DFT results

r2SCAN meta-GGA predicts that ordered MgSn<sub>0.5</sub>Ge<sub>0.5</sub>P<sub>2</sub> (I-4) has a formation energy of -0.40 eV per atom.
r2SCAN meta-GGA gives Mn<sub>3</sub>Ir<sub>4</sub>Ga (P-6m2) a formation energy of -0.36 eV per atom.
r2SCAN+U gives copper(II) oxide (P4<sub>2</sub>/mmc) a calculated band-gap energy of 1.07 eV.
r2SCAN+rVV10 predicts that indium monoselenide (C2/m) has a formation energy of -0.61 eV per atom. In experiments on InSe (R3m), the formation enthalpy is -118 kJ/mol (at 298 K).